## Hf2NbMoN4 (space group P-6m2), neutral N vacancy (next to 3 Hf and 3 Nb), 32-atom cell, from the pure elements
PBEsol results
defect formation energy: 3.35 eV

## InAlN2 (space group R3m, no. 160), (11-20) surface, 9.9 Å film
HSE06@PBE results
electron affinity: 4.04 eV

## Mn3Fe3Si2 (space group P-6m2, no. 187), Ga on the Si site (GaSi) (site 1 of 2), 25% Ga
PBEsol results
density of states within about 0.4 eV of the Fermi level: 1.048 states/eV per atom
spin polarisation near the Fermi level: 4.93 %
net spin moment of the cell: 18.1 μB
largest spin moment on one atom: 1.595 μB

## SnPbO2 (space group P4/nmm, no. 129), 2D slab, 2 layers
rev-vdW-DF2 results
electron affinity: 3.73 eV

## GaAlP2 (space group R3m, no. 160), (11-20) surface, 5.8 Å film
HSE06@PBE results
electron affinity: 4.82 eV

## TeSe (space group P4/mmm, no. 123), (110) surface, 17.2 Å film
PW91 results
remark: doubtful: it includes the strain energy of another functional's geometry
surface energy: 0.13 J/m²

## Co2RhAl3 (space group P-3m1, no. 164)
PW91 results
remark: doubtful
density of states within about 0.4 eV of the Fermi level: 0.408 states/eV per atom

## BaMoAsPO8 (space group Cm, no. 8)
PBE results
remark: doubtful: it includes the strain energy of another functional's geometry
energy of formation: -2.00 eV per atom

## In2GaAlO6 (space group P-6m2, no. 187), Hg on the In site (HgIn), 1 in 6
PBEsol results
remark: doubtful: it includes the strain energy of another functional's geometry
substitution energy: 4.63 eV

## hexagonal-diamond Ge (space group P6_3/mmc, no. 194)
PBEsol results
volume: 22.9 Å³ per atom
experiment: Ge (Fd-3m): volume = 22.64 Å³/atom (298 K, diffraction)

## 3C-AlN, (110) surface, 10.8 Å film
PBEsol results
electron affinity: 3.06 eV
experiment: AlN (wurtzite, P63mc): electron affinity = 1.9 eV (298 K)

## orthorhombic SnSe (space group Pnma, no. 62), 2D slab, 3 layers
rev-vdW-DF2 results
remark: doubtful
cleavage energy: 0.46 J/m²

## inverse Heusler Mn2CoSi, (110) surface, 6.0 Å film
PBE results
remark: doubtful
work function: 4.64 eV

## GaAl2 (space group C2/c), (001) surface, 6.9 Å film
PBEsol results
surface energy: 0.76 J/m²

## Sn2GeSSe5, In substituting for Sn (next to 2 S and 4 Se) in a sheet, 7.14% In
PBEsol results
largest spin moment on one atom: 0.066 μB

## WMoS2Se2 (space group Pm, no. 6)
rev-vdW-DF2 results
remark: doubtful: it includes the strain energy of another functional's geometry
energy of formation: -0.80 eV per atom